First-principles data

Mg2PI (P3m1), on the lattice of Mg2PBr by HSE06 => calculated lowest direct band-gap energy E<sub>dir</sub> 3.604 eV
InTe (P6<sub>3</sub>/mmc) by PBE+D3 => atomic volume 36.6 Å3/atom [measured: InTe (Fm-3m): volume = 29.22 Å³/atom (diffraction)]
Sc<sub>4</sub>InN<sub>5</sub> (C2/m) by PBE => atomic volume 11.8 Å3/atom
Sc<sub>2</sub>CH<sub>2</sub> (I-4m2) by mBJ => m<sub>h</sub>* (harmonic average over directions) 0.647 m0